DFT results

Task: estimate the PBE result for Ga4SbP3 (space group P-43m, cubic).
Answer: mean atomic volume 23.0 A^3/atom

Task: estimate the PBE result for a neutral vacancy on the Sc sublattice in rock-salt scandium monoarsenide (Sc-rich limit, 32-atom supercell).
Answer: ΔE_f 5.06 eV

Task: estimate the PBE+D3(BJ) result for a 2D sheet of Al2PCl (space group Pmn21, orthorhombic) (thickness 1 layer).
Answer: E_f -0.56 eV atom⁻¹

Q: What does LDA give for the neutral O interstitial in Mo3TaS8 (space group Pmm2, orthorhombic) (24-atom supercell, elemental reference states) (remark: doubtful: it includes the strain energy of another functional's geometry)?
A: The ΔE_f is -0.75 eV.

Task: estimate the PBEsol result for Hf4Bi2NaKO12 (space group Pmm2, orthorhombic).
Answer: mean interatomic distance between sodium and its 20 nearest neighbouring atoms 3.229 angstrom

Q: What does LDA give for SiGe (010) (space group Pmm2, orthorhombic) (21.8-Å-thick slab passivated with hydrogen)?
A: The VBM depth below vacuum is 4.20 eV.

Task: estimate the PBE result for the (100) surface of Si5CGe4 (space group Imm2) (7.5 Å film) (remark: doubtful: it includes the strain energy of another functional's geometry).
Answer: surface energy per unit area 1.00 J/m2

Task: estimate the PBE+D3(BJ) result for SnGeSiN4 (010) (space group P21/m, monoclinic) (4.7 Å thick).
Answer: VBM depth below vacuum 5.78 eV

Q: What does r²SCAN give for WC-type niobium(III) nitride?
A: The a-axis lattice constant is 2.953 angstrom and the unit-cell edge length c is 2.877 angstrom.
Experimentally, it has a = 2.94, c = 2.79 Å (diffraction).

Task: estimate the LDA result for Hg2GeSe4 (space group C2).
Answer: theoretical energy gap 0.28 eV
When Hg2GeSe4 (I-4) is measured, the band gap is 1.17 eV (powder, UV-vis diffuse reflectance).

Q: What does PBE give for MoTi (space group Cmmm, orthorhombic)?
A: The electronic DOS in a window of about ±0.2 eV centered on the Fermi energy is 1.210 states/eV per atom and the mean Fermi speed is 4.400 10⁵ m/s.

Q: What does PBEsol give for the neutral Li interstitial in elemental selenium (space group P3121, trigonal) (27-atom supercell at -1% equibiaxial strain parallel to (0001), pure elements as reservoirs) (remark: doubtful)?
A: The ΔE_f is -0.71 eV.

Q: What does PBE give for V2ZrCN2 (11-20) (space group P3m1, trigonal) (9.1 Å thick)?
A: The vacuum work function is 3.37 eV.

Task: estimate the HSE06@PBE result for aluminum orthotantalate (010) (space group C2/c, monoclinic) (5.0 Å thick).
Answer: VBM depth below vacuum 7.99 eV

Q: What does CHGNet 0.3.0 (machine-learned potential) give for FeLa2ScO6 (space group R-3, rhombohedral) (remark: not the ground state)?
A: The ω_max(Γ) of the simulation cell is 707.0 cm^-1.

Q: What does LDA give for a neutral F interstitial in Si2CGe (space group P3m1) (36-atom cell, from the pure elements) (remark: doubtful: it includes the strain energy of another functional's geometry)?
A: The ΔE_f is -3.15 eV.